hcp Pb (P6_3/mmc) by WC => volume per atom 29.7 Å³/atom [experimental value: volume 29.31 Å³/atom (diffraction)]
bcc Rb by r2SCAN => volume per atom 94.6 Å³/atom [experimental value: volume 88.23 Å³/atom (77 K, diffraction)]